{"compound": "CuZn2AlSe4", "space_group": "#121", "system": "(110) slab, top layer Zn2Se2, then CuAlSe2, from the bulk band edges", "method": "r²SCAN", "E_vac − E_VBM [eV]": 5.45}
{"compound": "DyP5", "space_group": "#11", "system": "(010) slab, top layer a half-occupied layer of DyP, then P, from the bulk band edges", "method": "HSE06", "remark": "4f levels left out", "E_vac − E_VBM [eV]": 5.08}
{"compound": "Sr2CaSnTe4", "space_group": "#10", "system": "(10-1) slab, top layer SrSnTe2, then SrCaTe2, from the bulk band edges", "method": "r2SCAN+rVV10", "E_vac − E_VBM [eV]": 4.80}
{"compound": "BeZnSn2As4", "space_group": "#121", "system": "(101) slab, top layer a half-occupied layer of Zn, then As, from the bulk band edges", "method": "HSE06", "E_vac − E_VBM [eV]": 5.05}
{"compound": "SrNiRuO6", "space_group": "#5", "system": "(021) slab, top layer O, then O and Ni, from the bulk band edges", "method": "HSE06", "E_vac − E_VBM [eV]": 7.11}
{"compound": "SCBO", "space_group": "#140", "system": "(101) slab, top layer O, then Cu, from the bulk band edges", "method": "r²SCAN", "E_vac − E_VBM [eV]": 5.13}
{"compound": "Hf2Pd2InBi", "space_group": "#122", "system": "(101) slab, top layer Pd, then HfBi, Pd and HfIn, from the bulk band edges", "method": "r²SCAN", "E_vac − E_VBM [eV]": 4.08}
{"compound": "MnCrSnO6", "space_group": "#102", "system": "(100) slab, top layer 2 O, then O, from the bulk band edges", "method": "r2SCAN+U", "E_vac − E_VBM [eV]": 7.79}
{"compound": "YRuO4", "space_group": "#14", "system": "(10-1) slab, top layer 2 O, then O, from the bulk band edges", "method": "HSE06", "E_vac − E_VBM [eV]": 7.79}
{"compound": "rhombohedral BaBiO3", "space_group": "R-3", "system": "(0001) surface, ending in half a plane of Bi over BaO3, from the bulk band edges", "method": "HSE06", "E_vac − E_VBM [eV]": 3.94}
{"compound": "cubic strontium titanate", "space_group": "#221", "system": "(100) slab, top layer TiO2, then SrO, from the bulk band edges", "method": "r²SCAN", "E_vac − E_VBM [eV]": 6.52, "experiment": "SrTiO3 (cubic perovskite, Pm-3m): ionisation energy = 7.5 eV ((001) face, photoelectron spectroscopy)"}
{"compound": "Sr4SnO6", "space_group": "#167", "system": "(02-21) slab, top layer O, then Sr2O (out of Sr2O2) and O, from the bulk band edges", "method": "r²SCAN", "E_vac − E_VBM [eV]": 4.77}
{"compound": "YAsTe", "space_group": "#62", "system": "(101) slab, top layer YTe, then Te, from the bulk band edges", "method": "r2SCAN+rVV10", "E_vac − E_VBM [eV]": 4.23}
{"compound": "Rb2SnTe5", "space_group": "#140", "system": "(101) slab, top layer a half-occupied layer of RbTe, then Te, from the bulk band edges", "method": "HSE06", "E_vac − E_VBM [eV]": 4.47}
{"compound": "lithium hexahydroxostannate", "space_group": "#14", "system": "(001) slab, top layer H, then O, from the bulk band edges", "method": "HSE06", "E_vac − E_VBM [eV]": 7.45}
{"compound": "Sb3AsS6", "space_group": "#26", "system": "(010) slab, top layer S, then Sb, S, S and Sb, from the bulk band edges", "method": "HSE06", "E_vac − E_VBM [eV]": 6.18}
{"compound": "C4H12CaO10", "space_group": "#2", "system": "(001) slab, top layer a half-occupied layer of O, then 2 H, from the bulk band edges", "method": "r2SCAN+rVV10", "E_vac − E_VBM [eV]": 7.22}
{"compound": "Sr3Ti2O5F4", "space_group": "I4/mmm", "system": "(101) surface, ending in F over TiO, from the bulk band edges", "method": "HSE06", "E_vac − E_VBM [eV]": 7.32}
{"compound": "ordered Mg0.25Zn0.75O", "space_group": "#31", "system": "(100) slab, top layer MgZnO2, then Zn2O2, from the bulk band edges", "method": "HSE06", "E_vac − E_VBM [eV]": 6.61}
{"compound": "BiCuW2O8", "space_group": "#2", "system": "(101) slab, top layer O, then O and O, from the bulk band edges", "method": "r²SCAN", "E_vac − E_VBM [eV]": 5.54}
{"compound": "SrTeO3·H2O", "space_group": "#14", "system": "(110) slab, top layer Te, then H, from the bulk band edges", "method": "HSE06", "E_vac − E_VBM [eV]": 6.75}
{"compound": "rock salt sodium bromide", "space_group": "#225", "system": "(210) slab, top layer a half-occupied layer of NaBr, then NaBr, from the bulk band edges", "method": "HSE06", "E_vac − E_VBM [eV]": 7.10}
{"compound": "In2(CN2)3", "space_group": "#167", "system": "(01-12) slab, top layer N, then C, from the bulk band edges", "method": "r²SCAN", "E_vac − E_VBM [eV]": 6.76}
{"compound": "BeCdSi2P4", "space_group": "#82", "system": "(001) slab, top layer a half-occupied layer of CdSi, then 2 P, from the bulk band edges", "method": "HSE06", "E_vac − E_VBM [eV]": 4.99}
{"compound": "YAgS2", "space_group": "#62", "system": "(100) slab, top layer S, then Ag, from the bulk band edges", "method": "r²SCAN", "E_vac − E_VBM [eV]": 6.65}
{"compound": "CuAlSeS", "space_group": "#9", "system": "(110) slab, top layer S, then Al, S and Al, from the bulk band edges", "method": "HSE06", "E_vac − E_VBM [eV]": 6.17}
{"compound": "C4H3KN2O4", "space_group": "C2/c", "system": "(100) surface, ending in 4 N over OH, from the bulk band edges", "method": "HSE06", "E_vac − E_VBM [eV]": 6.98}
{"compound": "La2MgIrO6", "space_group": "P21/c", "system": "(11-3) surface, ending in O over 3 O, from the bulk band edges", "method": "r²SCAN", "E_vac − E_VBM [eV]": 4.76}
{"compound": "B1 aluminum nitride", "system": "(210) slab, top layer AlN, then AlN, from the bulk band edges", "method": "HSE06", "E_vac − E_VBM [eV]": 5.62, "experiment": "AlN (P63mc): ionisation energy = 9.5 eV (air-exposed epitaxial film, unchanged after sputter and anneal, synchrotron ARUPS)"}
{"compound": "Ba3SrNb2O9", "space_group": "#164", "system": "(0001) slab, top layer a half-occupied layer of Sr, then BaO3, from the bulk band edges", "method": "r²SCAN", "E_vac − E_VBM [eV]": 2.77}
{"compound": "6H-Ba3ZnRu2O9", "system": "(10-10) slab, top layer a half-occupied layer of Ba2Zn2, then O, from the bulk band edges", "method": "r²SCAN", "E_vac − E_VBM [eV]": 4.24}
{"compound": "beta-Gd2B4O9", "system": "(10-1) slab, top layer BO, then O, from the bulk band edges", "method": "HSE06", "E_vac − E_VBM [eV]": 8.35}